When rhombohedral Y2RuCo3 (R-3m, No. 166) is calculated with DFT-LDA (remark: doubtful), the mean atomic volume is 14.6 Å^3/atom.

We ran HSE on trigonal MoVTe4 (P-3m1, No. 164) (+2% biaxial strain in the (0001) plane) and found that its largest atomic spin magnetic moment is 1.481 μ_B.

We ran r2SCAN+rVV10 on tetragonal BaMgAu (P4/nmm, No. 129) and found that its N(E) within ~0.2 eV of EF is 0.679 states/eV per atom.

When tetragonal titanium tritelluride (P4/mmm, No. 123) is calculated with MACE-MPA-0 (machine-learned potential), the bulk modulus K is 49 GPa.

We ran vdW-DF on C2H6Cd (P21/c) (at 0.5 GPa) and found that its CBM effective mass is 0.90 mₑ.

When YMn2Ga2 (P4/nmm) is calculated with SevenNet-0 (machine-learned potential), the bulk modulus K is 48 GPa.

We ran TPSS on hexagonal CN (P6_3mc, No. 186) and found that its theoretical band gap is 0.00 eV.

When monoclinic Si2H2Cl4 (P2_1/c, No. 14) (+1.5% uniaxial strain along [001]) is calculated with HSE, the theoretical band gap is 5.81 eV.

We ran HSE06+D3 on hcp krypton (at 1.5 GPa) and found that its theoretical minimum vertical band gap is 8.803 eV, its VRH shear modulus G is 3.48 GPa, its E_VRH is 9.26 GPa, its elastic stiffness constant C11 is 14.27 GPa, its elastic stiffness constant C12 is 7.75 GPa and its elastic stiffness constant C13 is 5.35 GPa. When Kr (solid, Fm-3m) at ambient pressure is measured, the band gap is 11.7 eV.

When orthorhombic dicalcium stannate (Fddd, No. 70) (on the lattice of Sr2SnO4) is calculated with r²SCAN, the photon energy at which the absorption coefficient reaches 10 μm⁻¹ is 3.761 eV, the power reflection coefficient at 589 nm is 9.969 %, the n at 589 nm is 1.923, the extinction coefficient k at 589 nm is 0.000, the n at 193 nm is 2.108 and the extinction coefficient k at 193 nm is 0.584.

When tetragonal La3Ni2S6 (I4/mmm, No. 139) is calculated with PET-MAD-S 1.6 (machine-learned potential), the lowest zone-center optical phonon frequency (negative if imaginary) is 45.99 1/cm.

When tetragonal CaLiGa3 (I-4m2, No. 119) is calculated with HSE, the N(E) within ~0.2 eV of EF is 0.337 states/eV per atom, the VRH shear modulus G is 31.44 GPa, the E_VRH is 77.89 GPa, the elastic stiffness constant C11 is 92.19 GPa, the elastic stiffness constant C12 is 17.27 GPa and the elastic stiffness constant C13 is 35.72 GPa.

We ran r2SCAN+D3(BJ) on ZrSSe (Pmn21) and found that its harmonic average of the effective mass of holes over crystal directions is 0.340 mₑ, its VRH shear modulus G is 20.45 GPa, its E_VRH is 51.27 GPa and its νH is 0.254.

We ran GGA-PBEsol on tetragonal PdSi3P4 (I-42m, No. 121) and found that its E_f is -0.24 eV/atom.

When triclinic ordered In0.5Al0.25Ga0.25Se (P1, No. 1) (+1.6% biaxial strain in the (010) plane) is calculated with HSE, the theoretical band gap is 0.76 eV.

When tetragonal PtAu4Li4 (I4/mmm, No. 139) is calculated with GGA-PBEsol, the E_f is -0.47 eV/atom.

When orthorhombic BeHgCuS3 (Imm2, No. 44) is calculated with HSE (remark: doubtful: it includes the strain energy of another functional's geometry), the E_f is -0.40 eV/atom.

When triclinic Zn2HgS3 (P1, No. 1) is calculated with GGA-PBEsol, the theoretical band gap is 0.72 eV.

When cubic germanium monoselenide (F-43m, No. 216) is calculated with RPA@r2SCAN, the ΔE (vs. Pmma phase) is 439.3 meV/atom.

When GaAl2B2Sb5 (R3m) is calculated with GGA-PBEsol, the mean atomic volume is 24.4 Å^3/atom.

When Nb3WMo3 (Fmm2) (-1.5% uniaxial strain along [010]) is calculated with GGA-PBEsol, the mean atomic volume is 16.1 Å^3/atom.

When L12 VIr3 (at 2 GPa) is calculated with r²SCAN, the N(E) within ~0.2 eV of EF is 0.477 states/eV per atom, the mean magnitude of the group velocity on the Fermi surface is 5.247 10⁵ m/s, the VRH shear modulus G is 242.2 GPa, the E_VRH is 592.9 GPa, the elastic stiffness constant C11 is 603.2 GPa and the elastic stiffness constant C12 is 235.3 GPa.

We ran PET-MAD-S 1.6 (machine-learned potential) on monoclinic K2PbBr4 (C2/m, No. 12) (remark: without LO-TO splitting) and found that its highest-frequency Γ mode without LO–TO splitting is 141 1/cm.

When A7 elemental phosphorus (-1% uniaxial strain along [1-100]) is calculated with r2SCAN+D3(BJ), the mean atomic volume is 15.4 Å^3/atom. Experiment gives unstrained P (Cmce) a volume of 19.03 Å³/atom (293 K, diffraction).

When VPt4Si5 (P3m1) is calculated with PET-OMat-S (machine-learned potential), the mean atomic volume is 16.4 Å^3/atom.

When cubic Sn3NbN (Pm-3m, No. 221) is calculated with r²SCAN, the bulk modulus K is 106 GPa.

We ran LAK on orthorhombic ordered Sn0.5Ge0.5AlP2 (Fmm2, No. 42) and found that its N(E) within ~0.2 eV of EF is 0.127 states/eV per atom.

When monoclinic V2W2Mo3 (C2/m, No. 12) (-1.5% biaxial strain in the (001) plane) is calculated with r²SCAN, the longest W bond length in the first coordination shell is 2.746 Å and the lattice strain Δd/d0 of the (001) planes is 1.347 %.

We ran PET-OMat-S (machine-learned potential) on cubic TiMn4In (F-43m, No. 216) and found that its aggregate compressional wave velocity VP is 5.344 km s⁻¹, its vt (polycrystal) is 2.734 km s⁻¹ and its Debye characteristic temperature from elastic data is 385.2 K.

We ran GGA-PBEsol on enstatite (magnesium metasilicate) and found that its longest Si bond length in the first coordination shell is 1.689 Å.

We ran HSE on tetragonal Na4UO5 (I4/m, No. 87) (+0.75% uniaxial strain along [001]) and found that its theoretical minimum vertical band gap is 4.176 eV.

When Pb2CaNSb (P4/mmm) is calculated with r²SCAN, the lattice parameter along the a axis is 5.098 Å, the length of lattice vector c is 4.773 Å, the D_calc is 7.901 g/cm³ and the average nearest-neighbor distance is 2.673 Å.